Calculated properties

UV₂ (Fd3̄m, #227) (+4.5% uniaxial strain along [001]) was studied in HISS, where its density of electronic states g(E) within roughly 0.2 eV on either side of the Fermi level equals 1.218 states/eV per atom, its strain energy Es equals 17.13 meV atom⁻¹ and its applied uniaxial stress (σ > 0 for tension) equals 7.412 GPa.

AlNi (C2/m, #12) was studied in r2SCAN meta-GGA, where its average volume per atom equals 13 Å^3/atom. In experiments on AlNi (Pm-3m), the volume is 11.96 Å³/atom (diffraction).

Within DFT (PBEsol), Pt3Co7 (Amm2) is found to have an average volume per atom of 12 Å^3/atom.

Within PBEsol+DMFT, LiVPtCd (F4̄3m, #216) is found to have a largest persistent d-electron local moment in the paramagnet of 0.735 μB and a largest unscreened (instantaneous) d-shell local moment of 2.354 μB.

La2NiO4 (I4/mmm) was studied in PBEsol+SOC, where its total magnetic moment per atom equals 0.0 Bohr magnetons per atom.

Within HSE06 hybrid DFT, Li₄UO₅ (I4/m, #87) (+2.25% biaxial strain in the (001) plane, other dimensions held) is found to have a calculated smallest direct gap of 4.239 eV, a strain energy Es of 4.535 meV atom⁻¹ and an average in-plane stress (tensile positive) of 2.804 GPa.

Within HISS+SOC, Ca₂Pt₂GaSn₃ (Cm, #8) (at 1 GPa) is found to have a density of electronic states g(E) within roughly 0.2 eV on either side of the Fermi level of 0.245 states/eV per atom.

TiNb₃Co₇Cu (R3m, #160) (-1.5% uniaxial strain along [11-20]) was studied in DFT (PBEsol), where its average volume per atom equals 12 Å^3/atom.

Within DFT (PBEsol), Co₂PdNi₄ (I4mm, #107) is found to have an average volume per atom of 11 Å^3/atom.

Within r2SCAN meta-GGA, TaNb7N4 (P3m1) is found to have an average volume per atom of 14 Å^3/atom.

Within HSE06 hybrid DFT, ZnN6 (C2) is found to have a calculated electronic band gap of 5.2 eV.

Chevrel-phase NpMo6Se8 (R-3) (+1.5% biaxial strain in the (0001) plane, other dimensions held) was studied in r2SCAN meta-GGA, where its calculated electronic band gap equals 0.0 eV.

Within rev-vdW-DF2, TeSO4 (C2/c) (at 8 GPa) is found to have a directionally averaged hole effective mass (harmonic mean) of 1.679 mₑ.

Within r2SCAN meta-GGA, Ag₃ZrSe₄ (Amm2, #38) (remark: doubtful: it includes the strain energy of another functional's geometry) is found to have an energy relative to the Fmm2 ordering of 19.09 meV atom⁻¹.

Within PET-OMat-S (machine-learned potential), Pd₅Hg (C2/m, #12) is found to have a ΔHf of -0.1 eV atom⁻¹.

Within MACE-MPA-0+D3(BJ) (machine-learned potential), SOBr2 (P21/m) (remark: without LO-TO splitting) is found to have a highest phonon wavenumber at q = 0 (without LO–TO splitting) of 1111 cm⁻¹.